orthorhombic SrCd6ZnAg3 in Amm2, at 6 GPa | r2SCAN meta-GGA | a 4.455 Å | lattice parameter b 7.740 Å | c 12.97 Å | ρ_calc 8.547 g/cc | mean NN distance 2.741 Å | shortest Cd–neighbor distance in the first coordination shell 2.648 Å
HfPd2Cu in I4/mmm | r2SCAN meta-GGA | a 3.962 Å | c 7.755 Å | ρ_calc 12.41 g/cc | mean NN distance 2.772 Å | minimum Pd–neighbor distance d_min 2.772 Å
trigonal SnPt3S4Se4 in P3m1, at 0.5 GPa | r2SCAN+D3(BJ) | a 3.660 Å | c 21.41 Å | ρ_calc 7.673 g/cc | mean NN distance 2.493 Å | shortest S–neighbor distance in the first coordination shell 2.411 Å | largest S–ligand distance in the first coordination shell 2.571 Å
Ba2Pd3O5 in Cmmm, at 15 GPa | r2SCAN meta-GGA | a 4.021 Å | lattice parameter b 20.30 Å | c 3.434 Å | ρ_calc 7.984 g/cc | mean NN distance 2.122 Å | shortest O–neighbor distance in the first coordination shell 1.982 Å
Er6CrCoGa in Immm | DFT (PBE) | a 9.379 Å | lattice parameter b 9.522 Å | c 9.691 Å
Fe2Ni3Cu in P4/mmm, -1.5% biaxial strain in the (110) plane | DFT (PBEsol) | a 2.487 Å | c 10.35 Å | ρ_calc 9.126 g/cc | mean NN distance 2.431 Å | shortest Ni–neighbor distance in the first coordination shell 2.421 Å | largest Ni–ligand distance in the first coordination shell 2.499 Å
monoclinic Mg2Zn2CdSe4Te in Cm, Cm order with 47% unlike pairs | r2SCAN meta-GGA | a 34.68 Å | lattice parameter b 4.209 Å | c 7.308 Å | ρ_calc 4.589 g/cc | mean NN distance 2.535 Å | β (conventional cell) 93.96 degrees
rhombohedral Sc2C3N6 in R-3c, at 5 GPa | HSE06 hybrid DFT | a 5.799 Å | c 28.88 Å | ρ_calc 2.487 g/cc | mean NN distance 1.385 Å | shortest N–neighbor distance in the first coordination shell 1.214 Å | largest N–ligand distance in the first coordination shell 1.214 Å
Li2CuSbS4 in Pc, -1% biaxial strain in the (001) plane | r2SCAN meta-GGA | a 6.309 Å | lattice parameter b 6.625 Å | c 10.13 Å | ρ_calc 3.274 g/cc | mean NN distance 2.329 Å | shortest S–neighbor distance in the first coordination shell 2.275 Å
rhombohedral Fe3Ni5 in R-3m | r2SCAN meta-GGA | a 2.498 Å | c 48.97 Å | ρ_calc 8.679 g/cc | mean NN distance 2.492 Å | shortest Fe–neighbor distance in the first coordination shell 2.490 Å | largest Fe–ligand distance in the first coordination shell 2.513 Å
VMo2TaSe8 in P3m1, -1.5% uniaxial strain along [11-20] | r2SCAN+rVV10 | a 3.354 Å | c 26.07 Å | ρ_calc 6.968 g/cc | mean NN distance 2.532 Å | shortest Mo–neighbor distance in the first coordination shell 2.532 Å | largest Mo–ligand distance in the first coordination shell 2.546 Å
BeCu2SiTeSe3 in P1, P1 order with 67% unlike pairs | DFT (PBEsol) | a 5.517 Å | lattice parameter b 5.555 Å | c 6.607 Å | ρ_calc 5.336 g/cc | mean NN distance 2.306 Å
GeO2 in I4/m | r2SCAN meta-GGA | a 9.764 Å | c 2.872 Å | ρ_calc 5.077 g/cc | mean NN distance 1.878 Å; vs experiment: GeO2 (α, tetragonal, P42/mnm): density = 6.239 g/cm³ (293 K)
orthorhombic MgCdSe2 in Amm2 | HSE06 hybrid DFT | a 4.433 Å | lattice parameter b 8.921 Å | c 11.80 Å | ρ_calc 4.196 g/cc | mean NN distance 2.596 Å | shortest Cd–neighbor distance in the first coordination shell 2.642 Å
alpha-Sr2VO4 in I4/mmm, -1.5% biaxial strain in the (001) plane | r2SCAN meta-GGA | a 3.741 Å | c 12.88 Å | ρ_calc 5.344 g/cc | mean NN distance 2.099 Å | shortest Sr–neighbor distance in the first coordination shell 2.510 Å | largest Sr–ligand distance in the first coordination shell 2.668 Å; vs experiment: unstrained Sr2VO4 (I4/mmm): a = 3.837, c = 12.543 Å (powder, 280 K, high-resolution synchrotron XRD)
cubic Heusler Mn3Ga, at 1.5 GPa | DFT (PBEsol) | a 5.709 Å | ρ_calc 8.373 g/cc | mean NN distance 2.472 Å | shortest Ga–neighbor distance in the first coordination shell 2.472 Å | largest Ga–ligand distance in the first coordination shell 2.472 Å | volume strain εV -0.825 %; vs experiment: Mn3Ga (D0_3, Fm-3m): a = 5.91 Å (cubic, out-of-plane parameter, film on V (001)); Mn3Ga (tetragonal, I4/mmm) at ambient pressure: density = 7.184 g/cm³ (300 K, from X-ray cell)